First-principles data

With r2SCAN, we obtain for rhombohedral Ag$_{4}$CaP$_{2}$ (R-3m) (remark: without LO-TO splitting) a highest optical phonon frequency at Γ of 223 cm-1.

Calculations on trigonal Mo$_{2}$SSe$_{2}$Te (P3m1) (at the lattice parameters of Hf$_{2}$SSe$_{2}$Te) with rVV10 (remark: without LO-TO splitting) yield a highest optical phonon frequency at Γ of 253 cm-1.

Calculations on LiIBr2 (#194) with MACE-MPA-0 (machine-learned potential) (remark: without LO-TO splitting) yield a highest optical phonon frequency at Γ of 253 cm-1.

With HSE06, we obtain for monoclinic BaCaAg$_{2}$Sn$_{2}$ (C2) an atomic volume of 27.8 Å3/atom.

Calculations on L10 VIr with HSE06 yield a formation energy from the elements of -0.59 eV per atom.

Calculations on HfS2 (Pbcn) with r2SCAN yield a highest Γ-point phonon frequency of the simulation cell of 405.1 cm-1.

Calculations on cubic Zr$_{3}$TiO (Pm-3m) with PBEsol yield an atomic volume of 17.4 Å3/atom.

With PBEsol, we obtain for tetragonal Y$_{5}$Co$_{4}$Cu (P4/mmm) (at the lattice parameters of Sc$_{5}$Co$_{4}$Cu) a calculated E$_{gap}$ of 0.00 eV.

With r2SCAN+rVV10+SOC, we obtain for Na3In2GaO6 (P-31m) (+2% uniaxial strain along [0001], other dimensions held) a ΔE vs. the undeformed cell of 3.297 meV atom⁻¹ and a uniaxial tensile stress (negative in compression) of 4.393 GPa.

With HSE06, we obtain for MgLu3O (Pmmm) an atomic volume of 21.8 Å3/atom.

Calculations on monoclinic Sc$_{2}$GaS (C2/m) with r2SCAN yield a DOS near E$_{F}$ (about ±0.4 eV) of 0.379 states/eV per atom and a highest Γ-point phonon frequency of the simulation cell of 331.2 cm-1.

With PBEsol, we obtain for monoclinic AgCuCdGeSe$_{2}$S$_{2}$ (C2) a K$_{0}$ of 66 GPa.

With GAM, we obtain for orthorhombic TiIr (Cmmm) (biaxially strained by +1.5% in the (001) plane, cell otherwise fixed) (remark: without LO-TO splitting) a highest optical phonon frequency at Γ of 290 cm-1.

With TM, we obtain for rhombohedral PdAgO$_{2}$ (R-3m) a formation energy from the elements of -0.29 eV per atom.

With SevenNet-l3i5 (machine-learned potential), we obtain for cubic Ba$_{4}$Zr$_{3}$PbO$_{12}$ (Im-3m) (-0.8% uniaxial strain parallel to [111]) (remark: without LO-TO splitting) a highest optical phonon frequency at Γ of 739 cm-1.

With HSE06, we obtain for rhombohedral PbSi$_{3}$Ge$_{4}$ (R3m) (biaxial ε$_{∥}$ = -1.5%, (0001) plane) an atomic volume of 23.1 Å3/atom.

Calculations on tetragonal La$_{2}$NiGaC (P4/mmm) with r2SCAN yield a formation energy from the elements of -0.40 eV per atom.

Calculations on NaGaO2 (R-3m) (+2% biaxial strain in the (0001) plane) with PET-OMat-S (machine-learned potential) yield an atomic volume of 11.1 Å3/atom. When unstrained NaGaO2 (Pna21) is measured, the volume is 13.12 Å³/atom (diffraction).

With HSE06, we obtain for hexagonal LiVI$_{3}$ (P6$_{3}$/mmc) (remark: not the ground state; without LO-TO splitting) a highest optical phonon frequency at Γ of 237 cm-1.

With r2SCAN, we obtain for orthorhombic CdZnS$_{2}$ (Pmn2$_{1}$) a min. optical phonon freq. at Γ (imag. as negative) of 48.57 cm-1, a one-third of the trace of the high-frequency dielectric tensor of 5.504 and a directionally averaged long-wavelength refractive index of 2.346.

Calculations on trigonal SnTe$_{2}$ (P-3m1) with LDA yield an atomic volume of 29.8 Å3/atom.

With LDA, we obtain for triclinic In$_{2}$AlPSb$_{2}$ (P1) an atomic volume of 28.6 Å3/atom.

Calculations on rhombohedral Al$_{7}$P$_{2}$AsSb$_{4}$ (R3m) with PBEsol yield an atomic volume of 25.6 Å3/atom.

With BEEF-vdW, we obtain for YSc6InN8 (Cmmm) (remark: doubtful: it includes the strain energy of another functional's geometry) a formation energy from the elements of -1.55 eV per atom.

With PBEsol, we obtain for tetragonal CaF$_{2}$ (P4$_{2}$/mnm) (remark: without LO-TO splitting) a highest optical phonon frequency at Γ of 429 cm-1. Experimentally, CaF2 (fluorite, Fm-3m) has a highest zone-centre phonon of 320 cm⁻¹ (Raman spectroscopy).

With vdW-DF2, we obtain for hexagonal KBeAs (P-6m2) an atomic volume of 23.9 Å3/atom.

Calculations on monoclinic ScBi$_{2}$AsSe$_{4}$Te$_{2}$ (Cm) with rVV10 yield a highest Γ-point phonon frequency of the simulation cell of 222.1 cm-1 and a ΔE$_{mix}$ vs. Cm ScAs$_{3}$Se$_{4}$Te$_{2}$ and Cm ScBi$_{3}$Se$_{4}$Te$_{2}$ of 23.10 meV atom⁻¹.

Calculations on hexagonal TiPdGe (P-62m) (+0.5% uniaxial strain parallel to [11-20]) with HSE06 yield a calculated E$_{gap}$ of 0.00 eV.

Calculations on rhombohedral Ta$_{4}$W (R-3m) (-1.5% uniaxial strain parallel to [11-20]) with HSE06 yield an atomic volume of 17.5 Å3/atom.

With HSE06, we obtain for YScAl2N4 (R3m) (-0.8% biaxial strain in the (10-10) plane) a calculated lowest direct bandgap of 2.281 eV.

Calculations on NbVW2 (P4/mmm) with HSE12 yield a min. optical phonon freq. at Γ (imag. as negative) of 101.2 cm-1.

Calculations on FeIr2Rh (I-4m2) (at 2 GPa) with PET-OMat-S (machine-learned potential) yield a min. optical phonon freq. at Γ (imag. as negative) of 137.7 cm-1.